According to MACE-MPA-0 (machine-learned potential), Co2HfSi2 in I4/mmm has a V/N of 13 Å^3/atom.
At the GGA-PBEsol level, YB2 in Cmmm shows a V/N of 12 Å^3/atom. As measured, YB2 (P6/mmm) has a volume of 11.98 Å³/atom (diffraction).
At the PET-OMat-S (machine-learned potential) level, proustite silver thioarsenite (remark: doubtful: it relaxed to a cell whose proportions differ from the given one's by over 8%) shows a V/N of 23 Å^3/atom. In experiments on it, the volume is 20.85 Å³/atom (63 K, diffraction).
At the GGA-PBEsol level, ScInAlN$_{3}$ in Cm shows a V/N of 13 Å^3/atom.
At the Stillinger-Weber (force field) level, CdZn$_{2}$TeSe$_{2}$ in P3m1 shows a V/N of 26 Å^3/atom.
According to AM05, hexagonal antiperovskite BiBa$_{3}$N has a V/N of 34 Å^3/atom.
According to GGA-PBE, ZrAl$_{2}$Ru$_{3}$ in P-3m1 has a V/N of 15 Å^3/atom.
According to MACE-MPA-0+D3(BJ) (machine-learned potential), GeSi$_{2}$O$_{6}$ in C2 has a V/N of 13 Å^3/atom.
At the DFT-LDA level, diamond cubic silicon shows a V/N of 20 Å^3/atom. In the lab, Si (Fd-3m) shows a volume of 20.02 Å³/atom (diffraction).
At the PET-OMat-S (machine-learned potential) level, Si$_{7}$C in R3 shows a V/N of 16 Å^3/atom.
At the MACE-MPA-0+D3(BJ) (machine-learned potential) level, AlPO$_{4}$ (aluminium phosphate) in I-4 shows a V/N of 15 Å^3/atom. Measurements on AlPO4 (P3121) find a volume of 12.86 Å³/atom (diffraction).
According to MACE-MPA-0 (machine-learned potential), Fe (iron) in Fm-3m has a V/N of 10 Å^3/atom. As measured, Fe (Fm-3m) has a volume of 11.58 Å³/atom (diffraction).
At the rev-vdW-DF2 level, α-tin monoxide shows a V/N of 18 Å^3/atom. When it is measured, the volume is 18.13 Å³/atom (296 K, diffraction).
At the SevenNet-0+D3(BJ) (machine-learned potential) level, ordered In$_{0.5}$Ga$_{0.5}$S$_{0.5}$Se$_{0.5}$ in R3m shows a V/N of 25 Å^3/atom.
At the GGA-PBEsol level, ordered Si$_{0.5}$Ge$_{0.5}$ in R-3m shows a V/N of 21 Å^3/atom.
According to r²SCAN, Sc$_{2}$PdPtSb$_{2}$ in P-4m2 has a V/N of 21 Å^3/atom.
According to PET-OMAD-S (machine-learned potential), zinc-blende cadmium telluride has a V/N of 34 Å^3/atom. Experimentally, CdTe (F-43m) has a volume of 34.01 Å³/atom (diffraction).
According to PET-OMat-S+D3(BJ) (machine-learned potential), ordered NbBr$_{2.5}$Cl$_{1.5}$ in Cm has a V/N of 28 Å^3/atom.
At the r²SCAN level, LaCu$_{3}$Pt$_{2}$ in P6/mmm shows a V/N of 17 Å^3/atom.
At the MACE-MPA-0 (machine-learned potential) level, Ga4AlAs4Sb in Cm shows a V/N of 25 Å^3/atom.
At the GGA-PBEsol level, Pt in Fm-3m shows a V/N of 15 Å^3/atom. When it is measured, the volume is 15.08 Å³/atom (diffraction).
According to MACE-MPA-0+D3(BJ) (machine-learned potential), ordered Hf$_{0.5}$Ti$_{0.5}$O$_{2}$ in Pc has a V/N of 11 Å^3/atom.
According to r2SCAN+D3(BJ), ordered W$_{0.4}$Mo$_{0.6}$S$_{0.6}$Se$_{1.4}$ in Cm has a V/N of 20 Å^3/atom.
According to PET-OMat-S (machine-learned potential), ordered Cd$_{0.5}$Hg$_{0.5}$S$_{0.5}$Te$_{0.5}$ in R3m has a V/N of 32 Å^3/atom.
According to DFT-LDA, InAlO3 in R3c has a V/N of 10 Å^3/atom.
At the rSCAN level, sphalerite zinc telluride shows a V/N of 29 Å^3/atom. When it is measured, the volume is 28.08 Å³/atom (diffraction).
According to PET-OMat-S (machine-learned potential), InGa$_{5}$N$_{6}$ in P31m has a V/N of 12 Å^3/atom.
According to GGA-PBEsol, ordered In$_{0.5}$Ga$_{0.5}$As$_{0.5}$Sb$_{0.5}$ in P3m1 has a V/N of 28 Å^3/atom.
At the GGA-PBEsol level, MgVAsO$_{6}$ in Cm shows a V/N of 12 Å^3/atom.
According to PET-OMat-S (machine-learned potential), orthorhombic copper diselenide has a V/N of 20 Å^3/atom. Experiment gives CuSe2 (Pnnm) a volume of 20.40 Å³/atom (diffraction).
According to Tersoff (force field), SiC in Cm has a V/N of 11 Å^3/atom. Experiment gives SiC (R3m) a volume of 10.35 Å³/atom (diffraction).
According to GGA-PBE, AuAg$_{2}$ in P-3m1 has a V/N of 18 Å^3/atom.